DFT results

1. SnPbNF (#38): rev-vdW-DF2 crystal density 7.749 g/cm^3, mean NN distance 2.311 Å, length of lattice vector a 3.597 Å, unit-cell parameter b 3.555 Å, unit-cell edge length c 12.03 Å, ⟨dNN⟩ (N site, 5-fold coordination) 2.516 Å
2. Zn2Pd3 (Fmmm): r2SCAN meta-GGA crystal density 10.53 g/cm^3, mean NN distance 2.586 Å, length of lattice vector a 4.156 Å, unit-cell parameter b 4.158 Å, unit-cell edge length c 16.42 Å, ⟨dNN⟩ (Zn site, 12-fold coordination) 2.718 Å
3. AsSbI6 (#146): PBE+D3(BJ) crystal density 5.197 g/cm^3, mean NN distance 2.889 Å, length of lattice vector a 7.251 Å, unit-cell edge length c 20.17 Å, ⟨dNN⟩ (As site, 6-fold coordination) 2.878 Å
4. NbTaP2 (#25): DFT (PBEsol) crystal density 8.959 g/cm^3, mean NN distance 2.521 Å, length of lattice vector a 3.290 Å, unit-cell parameter b 3.319 Å, unit-cell edge length c 5.700 Å, ⟨dNN⟩ (P site, 6-fold coordination) 2.523 Å
5. Ti2PbBaO6 (#123): DFT (PBE) crystal density 6.951 g/cm^3, mean NN distance 2.157 Å, length of lattice vector a 4.004 Å, unit-cell edge length c 7.992 Å, ⟨dNN⟩ (Pb site, 12-fold coordination) 2.814 Å
6. Pt2Cu2Al (I4/mmm): DFT (PBE) crystal density 13.14 g/cm^3, mean NN distance 2.572 Å, length of lattice vector a 2.870 Å, unit-cell edge length c 16.69 Å, ⟨dNN⟩ (Pt site, 8-fold coordination) 2.660 Å
7. InAu4Ge (#146): r2SCAN meta-GGA crystal density 14.04 g/cm^3, mean NN distance 2.731 Å, length of lattice vector a 5.463 Å, unit-cell edge length c 13.39 Å, ⟨dNN⟩ (Ge site, 16-fold coordination) 3.258 Å
8. Rh2CoO4 (#227), -2% biaxial strain in the (001) plane: r2SCAN meta-GGA crystal density 7.222 g/cm^3, mean NN distance 1.982 Å, minimum first-shell coordination distance d_min of O 1.958 Å, longest O–X distance (X = first-shell neighbor) 2.056 Å, out-of-plane strain ε⊥ for the (001) orientation 2.359 %
9. AlYO3 (#148): DFT (PBE) crystal density 4.723 g/cm^3, mean NN distance 1.983 Å, length of lattice vector a 5.249 Å, unit-cell edge length c 14.49 Å, ⟨dNN⟩ (Y site, 6-fold coordination) 2.296 Å [lab value: AlYO3 (perovskite, Pnma): density 5.35 g/cm³ (from unit-cell volume)]
10. In2TeP (P4mm), at 1 GPa: DFT (PBEsol) crystal density 6.430 g/cm^3, mean NN distance 2.749 Å, ⟨dNN⟩ (P site, 2-fold coordination) 2.665 Å
11. Zn4SnSiO8 (C2/m): DFT (PBEsol) crystal density 5.927 g/cm^3, mean NN distance 1.902 Å, length of lattice vector a 10.38 Å, unit-cell parameter b 5.868 Å, unit-cell edge length c 5.994 Å, lattice angle β of the conventional cell 124.6 °
12. NaSbOSe (R3m): DFT (PBEsol) crystal density 5.221 g/cm^3, mean NN distance 2.542 Å, length of lattice vector a 3.708 Å, unit-cell edge length c 19.21 Å, ⟨dNN⟩ (Na site, 6-fold coordination) 2.788 Å
13. NiSrBaSbO6 (#216): DFT (PBEsol) crystal density 6.706 g/cm^3, mean NN distance 2.127 Å, length of lattice vector a 7.919 Å, ⟨dNN⟩ (Sb site, 6-fold coordination) 2.008 Å
14. Y3ScO6 (#164): DFT (PBEsol) crystal density 4.710 g/cm^3, mean NN distance 2.187 Å, length of lattice vector a 3.627 Å, unit-cell edge length c 12.62 Å, mean distance between the Y site and its first-shell neighbors 2.211 Å
15. Fe (#225): DFT (PBEsol) (remark: doubtful) crystal density 9.415 g/cm^3, mean NN distance 2.406 Å, length of lattice vector a 3.403 Å, ⟨dNN⟩ (Fe site, 12-fold coordination) 2.406 Å [lab value: Fe (Fm-3m): a = 3.577 Å (nanostructure); Fe (α, Im-3m): density 7.87 g/cm³]
16. TaNiGeSi (Pmn21): DFT (PBEsol) crystal density 9.841 g/cm^3, mean NN distance 2.411 Å, length of lattice vector a 3.701 Å, unit-cell parameter b 5.726 Å, unit-cell edge length c 5.421 Å, ⟨dNN⟩ (Ta site, 12-fold coordination) 2.830 Å
17. Nb2Te3Se (#156): PBE+D3(BJ) crystal density 7.555 g/cm^3, mean NN distance 2.717 Å, length of lattice vector a 3.578 Å, unit-cell edge length c 12.84 Å, ⟨dNN⟩ (Te site, 3-fold coordination) 2.777 Å
18. ZrHfN (Pmn21): DFT (PBE) crystal density 9.922 g/cm^3, mean NN distance 2.249 Å, length of lattice vector a 3.274 Å, unit-cell parameter b 5.466 Å, unit-cell edge length c 5.308 Å, ⟨dNN⟩ (Hf site, 3-fold coordination) 2.238 Å
19. W3Ta5C8 (#166): DFT (PBEsol) crystal density 15.11 g/cm^3, mean NN distance 2.196 Å, length of lattice vector a 3.114 Å, unit-cell edge length c 60.95 Å, ⟨dNN⟩ (W site, 6-fold coordination) 2.185 Å
20. argutite (GeO2): DFT (PBE) crystal density 5.936 g/cm^3, mean NN distance 1.900 Å, length of lattice vector a 4.489 Å, unit-cell edge length c 2.905 Å, ⟨dNN⟩ (Ge site, 6-fold coordination) 1.916 Å [lab value: density 6.239 g/cm³ (α, tetragonal, 293 K), a = 4.395, c = 2.86 Å (X-ray diffraction)]
21. V2Se3Te (P3m1): PBE+D3(BJ) crystal density 6.462 g/cm^3, mean NN distance 2.509 Å, length of lattice vector a 3.369 Å, unit-cell edge length c 24.39 Å, ⟨dNN⟩ (V site, 6-fold coordination) 2.528 Å
22. Sn5SSe2Te2 (#8): DFT (PBEsol) crystal density 6.265 g/cm^3, mean NN distance 2.987 Å, length of lattice vector a 7.411 Å, unit-cell parameter b 4.279 Å, unit-cell edge length c 17.54 Å, lattice angle β of the conventional cell 98.09 °
23. Cu2LaSi (#166): DFT (PBEsol) crystal density 6.803 g/cm^3, mean NN distance 2.552 Å, length of lattice vector a 4.062 Å, ⟨dNN⟩ (Cu site, 6-fold coordination) 2.474 Å
24. ZrCuTlS3 (#63): DFT (PBE) crystal density 5.725 g/cm^3, mean NN distance 2.511 Å, length of lattice vector a 3.740 Å, unit-cell parameter b 14.41 Å, unit-cell edge length c 9.805 Å, ⟨dNN⟩ (Tl site, 13-fold coordination) 3.503 Å [lab value: a = 3.726, b = 13.987, c = 9.783 Å (single crystal, single-crystal X-ray diffraction, on the paper's own axes)]